{"formula": "BeAl2Se4", "sg": "I-4", "xc": "PET-OMat-S (machine-learned potential)", "E_f [eV atom⁻¹]": -0.84}
{"formula": "Zr2GaC", "sg": "R-3m", "xc": "LDA", "E_f [eV atom⁻¹]": -0.81}
{"formula": "CsCuS", "sg": "P63/mmc", "xc": "WC", "E_f [eV atom⁻¹]": -0.78}
{"formula": "Nb2TaMo3", "sg": "Cmm2", "xc": "HSE06", "remark": "doubtful: it includes the strain energy of another functional's geometry", "E_f [eV atom⁻¹]": -0.04}
{"formula": "CaAgCuSi2", "sg": "I-4m2", "xc": "r2SCAN+SOC", "E_f [eV atom⁻¹]": -0.33}
{"formula": "TaRuCoAl", "sg": "P4mm", "xc": "PET-OMat-S (machine-learned potential)", "E_f [eV atom⁻¹]": -0.50}
{"formula": "SrBa3S4", "sg": "P4/mmm", "xc": "WC", "E_f [eV atom⁻¹]": -2.14}
{"formula": "Au6CdAg", "sg": "Cmmm", "xc": "MS-B86bl", "remark": "doubtful: it includes the strain energy of another functional's geometry", "E_f [eV atom⁻¹]": -0.09}
{"formula": "Pb2Si5C", "sg": "Cmm2", "xc": "HSE06", "remark": "doubtful: it includes the strain energy of another functional's geometry", "E_f [eV atom⁻¹]": 0.58}
{"formula": "FePbF6", "sg": "R-3", "xc": "HSE06", "E_f [eV atom⁻¹]": -2.33}
{"formula": "Ti2TaLi", "sg": "P4/mmm", "xc": "PBEsol", "E_f [eV atom⁻¹]": 0.24}
{"formula": "AgPSe", "sg": "Pnma", "xc": "PBEsol", "E_f [eV atom⁻¹]": -0.03}
{"formula": "Au3InBi2", "sg": "I4/mmm", "xc": "LDA", "E_f [eV atom⁻¹]": -0.04}
{"formula": "Ca2Rh3", "sg": "Immm", "xc": "PET-OMat-S (machine-learned potential)", "E_f [eV atom⁻¹]": -0.32}
{"formula": "BaSe2O6", "sg": "R3", "xc": "HSE06+D3(BJ)", "E_f [eV atom⁻¹]": -1.12}
{"formula": "Mg4PdGa", "sg": "I422", "xc": "RPA@r2SCAN", "E_f [eV atom⁻¹]": -0.36}
{"formula": "Cs5AgO2Te", "sg": "P4/mmm", "xc": "r2SCAN+D4", "E_f [eV atom⁻¹]": -1.13}
{"formula": "Hg3ZnSeTe3", "sg": "Pm", "xc": "r2SCAN+SOC", "E_f [eV atom⁻¹]": -0.31}
{"formula": "AgGa2Ge", "sg": "P4/mmm", "xc": "HSE06", "remark": "doubtful: it includes the strain energy of another functional's geometry", "E_f [eV atom⁻¹]": 0.19}
{"formula": "Ba3OS2", "sg": "P-3m1", "xc": "LDA", "E_f [eV atom⁻¹]": -2.40}
{"formula": "Ti2WIn", "sg": "P4/mmm", "xc": "TM", "E_f [eV atom⁻¹]": -0.22}
{"formula": "PtSi", "sg": "Cmcm", "xc": "PBEsol", "E_f [eV atom⁻¹]": -0.64, "experiment": "PtSi (Pnma): formation enthalpy -120 kJ/mol (298.15 K)"}
{"formula": "Mg2Si2PSb3", "sg": "C2", "xc": "r2SCAN+rVV10", "E_f [eV atom⁻¹]": -0.18}
{"formula": "In4Al2NSb2As3", "sg": "Pm", "xc": "HSE06", "E_f [eV atom⁻¹]": -0.16}
{"formula": "In3P2Sb", "sg": "P3m1", "xc": "r²SCAN", "E_f [eV atom⁻¹]": -0.28}
{"formula": "Au2Cu3In", "sg": "P-6m2", "xc": "PBEsol", "E_f [eV atom⁻¹]": 0.13}
{"formula": "In7PAs4Sb2", "sg": "R3m", "xc": "PET-MAD-S 1.6 (machine-learned potential)", "E_f [eV atom⁻¹]": -0.31}
{"formula": "TiIrSi2", "sg": "Pmc21", "xc": "HSE06", "E_f [eV atom⁻¹]": -0.61}
{"formula": "Al2TeSSe", "sg": "Cc", "xc": "PBEsol+D3(BJ)", "E_f [eV atom⁻¹]": -0.71}
{"formula": "V2Al3", "sg": "C2/m", "xc": "PET-OMAD-S (machine-learned potential)", "E_f [eV atom⁻¹]": -0.22}
{"formula": "LaPtP", "sg": "P-6m2", "xc": "PBEsol", "E_f [eV atom⁻¹]": -1.42}
{"formula": "Cu3PTe4", "sg": "P-43m", "xc": "SG4", "E_f [eV atom⁻¹]": 0.07}